{"formula": "Gd2Ni5B4", "sg": "C2/m, no. 12", "xc": "PBE+U", "average volume per atom [Å³ per atom]": 12.1}
{"formula": "NbTiSiGe", "sg": "Pm, no. 6", "xc": "DFT (PBE)", "average volume per atom [Å³ per atom]": 16.0}
{"formula": "MgZn2O3", "sg": "Cmc21, no. 36", "case": "under uniaxial strain of -1% in the [010] direction", "xc": "SevenNet-0 (machine-learned potential)", "average volume per atom [Å³ per atom]": 12.3}
{"formula": "RuPd", "sg": "P4/mmm, no. 123", "xc": "DFT (r2SCAN)", "average volume per atom [Å³ per atom]": 14.2}
{"formula": "rutile VO2", "sg": "P42/mnm", "case": "spins alternating (001) planes", "xc": "DFT (PBE)", "average volume per atom [Å³ per atom]": 9.9, "observed": "VO2 (P42/mnm): volume = 9.77 Å³/atom (diffraction)"}
{"formula": "stannic sulfide", "sg": "P42/nmc, no. 137", "xc": "PET-MAD-S 1.6+D3(BJ) (machine-learned potential)", "average volume per atom [Å³ per atom]": 25.6}
{"formula": "Ho5Co18Ni3B4", "sg": "P6/mmm, no. 191", "xc": "DFT (PBE)", "average volume per atom [Å³ per atom]": 12.5}
{"formula": "Sr2HfTiO6", "sg": "P4/mmm", "case": "at 10 GPa", "xc": "PET-OMat-S (machine-learned potential)", "average volume per atom [Å³ per atom]": 12.5}